Calculations on Au2HfAl in Fm-3m with BLYP yield an atomic volume of 19.0 Å^3/atom.

Calculations on Hf3Si2 in P4/mbm with DFT-PBE yield an atomic volume of 18.1 Å^3/atom.

With optB88-vdW, we obtain for Mn2SiO4 in Pnma (remark: in its own antiferromagnetic order) a net magnetic moment μ of 0.00 μB/atom.

With rVV10, we obtain for LaSbS2Br2 in P2_1/c a cell length a of 8.871 Å, a b-axis length of 9.317 Å, a cell parameter along the c axis of 17.267 Å and a β angle of 104.57 °.

In experiments on Ba2InSbSe5 (Cmc21), the volume is 29.56 Å³/atom (153 K, diffraction). With vdW-DF-cx, we obtain for Ba2InSbSe5 in Cmc21 an atomic volume of 29.4 Å^3/atom.

Experimentally, Ba4Ru3O10 (Cmce) has a bulk modulus of 113.3 GPa (X-ray diffraction to 5.4 GPa). Calculations on Ba4Ru3O10 in Cmce with B3LYP yield a B_0 of 99 GPa.

When GaTe (C2/m) is measured, the formation enthalpy is -78.8 kJ/mol (298 K, calorimetry). Calculations on α-GaTe with r2SCANh yield a formation energy of -0.48 eV atom⁻¹.

When CaFeSi2O6 (C2/c) is measured, the shear modulus is 61 GPa (hedenbergite, single crystal, 298 K, isotropic average). With optB88-vdW, we obtain for CaFeSi2O6 in C2/c a rigidity modulus μ of the isotropic aggregate of 59.6 GPa, an E (polycrystalline average) of 154 GPa, an isotropic Poisson ratio ν of 0.289, a C11 of 231 GPa, a C12 of 93.7 GPa and a C13 of 69.9 GPa.

Calculations on monoclinic LaVO4 with DFT-PBEsol yield a formation energy of -3.08 eV atom⁻¹.

Experimentally, TaSi2 (P6422) has a volume of 14.47 Å³/atom (diffraction). With optB88-vdW, we obtain for hexagonal TaSi2 an atomic volume of 14.8 Å^3/atom.

As measured, PdSe (P42/mbc) has a volume of 19.50 Å³/atom (153 K, diffraction). With HSE06+D3, we obtain for PdSe in P4_2/mbc an atomic volume of 19.1 Å^3/atom.

In the lab, Cr2N (P-31m) shows a formation enthalpy of -30.8 kcal/mol (298.15 K, combustion calorimetry). With PET-OMat (a learned potential that was trained on PBE), at its own relaxed structure and not DFT's, we obtain for Cr2N in P-31m a formation energy of -0.40 eV atom⁻¹.

Calculations on NaAsS2 in P2_1/c with OFR2 yield a cell length a of 5.769 Å, a b-axis length of 11.356 Å, a cell parameter along the c axis of 5.536 Å and a β angle of 91.02 °.

In experiments on Cs2SnI6 (Fm-3m), the volume is 43.67 Å³/atom (293 K, diffraction). With MS2, we obtain for Cs2SnI6 in Fm-3m an atomic volume of 46.4 Å^3/atom.

As measured, NbC (Fm-3m) has a zone-centre TO phonon of 17 THz, or 567 cm⁻¹ (zone-centre optical mode, TO and LO not distinguished). Calculations on B1 NbC with PET-OMat, harmonic, on a structure that the potential relaxed and DFT didn't (remark: without LO-TO splitting) yield a highest-frequency Γ mode without LO–TO splitting of 477 cm-1.

In experiments on Pd3Pb (Pm-3m), the volume is 16.16 Å³/atom (diffraction). Calculations on Pd3Pb in Pm-3m with rVV10 yield an atomic volume of 17.9 Å^3/atom.

In experiments on Cs2HgSe2 (Pbam), a = 8.185, b = 10.33, c = 4.711 Å (100 K, diffraction, on the paper's own axes). With r2SCANh, we obtain for Cs2HgSe2 in Pbam a cell length a of 8.315 Å, a b-axis length of 10.469 Å and a cell parameter along the c axis of 4.792 Å.

Calculations on NbFeSb in F-43m with r2SCAN, at 300 K with vibrations yield an atomic volume of 17.5 Å^3/atom.

In experiments on TlAgTe2 (I-4m2), a = 3.92, c = 15.22 Å (diffraction). With AM05, we obtain for TlAgTe2 in I-4m2 a cell length a of 3.473 Å and a cell parameter along the c axis of 18.772 Å.

In experiments on IrO2 (P42/mnm), a = 4.49, c = 3.14 Å (rutile). Calculations on IrO2 in P42/mnm with DFT (r2SCAN) yield a cell length a of 4.488 Å and a cell parameter along the c axis of 3.163 Å.

When ZnGa2O4 (Fd-3m) is measured, the bulk modulus is 233 GPa (spinel). With RPBE, we obtain for ZnGa2O4 spinel a B_0 of 155 GPa.

As measured, K2CuIn3Se6 (C2/c) has a volume of 28.88 Å³/atom (293 K, diffraction). Calculations on K2CuIn3Se6 in C2/c with RPBE (remark: it relaxed far from the starting structure) yield an atomic volume of 32.6 Å^3/atom.

As measured, UAs2 (P4/nmm) has an ordered moment of 1.6 μB (tetragonal, for U, neutron diffraction). With hybrid DFT (HSE06), we obtain for UAs2 in P4/nmm a U spin moment of 1.94 Bohr magnetons.

As measured, LuVO4 (I41/amd) has a volume of 12.80 Å³/atom (298 K, diffraction). Calculations on zircon LuVO4 with rVV10 yield an atomic volume of 13.2 Å^3/atom.

Measurements on BaCu2GeS4 (P31) find a volume of 21.65 Å³/atom (diffraction). With B3LYP, we obtain for BaCu2GeS4 in P3_121 an atomic volume of 23.1 Å^3/atom.

In the lab, HgCr2Se4 (Fd-3m) shows an ordered moment of 3 μB (for Cr, 2 K, saturation magnetization per Cr ion). Calculations on HgCr2Se4 in Fd-3m with DFT (r2SCAN) yield a Cr spin moment of 2.94 Bohr magnetons.

In the lab, SrCl2 (Fm-3m) shows a static permittivity of 9.19 (298 K). With HSEsol, we obtain for fluorite-type SrCl2 in Fm-3m a total (electronic + ionic) dielectric constant of 7.3.

With DFT-PBEsol, we obtain for gillespite (BaFeSi4O10) (remark: in its own antiferromagnetic order) a net magnetic moment μ of 0.00 μB/atom.

Calculations on Ba2In2Se5 in Pbca with HSE06+D3 yield a formation energy of -1.50 eV atom⁻¹.

Experimentally, CaTa2O6 (phase not stated) has a static permittivity of 21.2 (microwave dielectric ceramic). Calculations on CaTa2O6 in Pnma with r2SCAN+D4 yield a total (electronic + ionic) dielectric constant of 38.5.

Experiment gives KMnF3 (Pm-3m) a volume of 14.68 Å³/atom (240 K, diffraction). With optB86b-vdW, we obtain for cubic perovskite KMnF3 an atomic volume of 14.8 Å^3/atom.

Experimentally, NaB15 (Imma) has a volume of 7.92 Å³/atom (diffraction). With rev-vdW-DF2, we obtain for NaB15 in Imma an atomic volume of 7.9 Å^3/atom.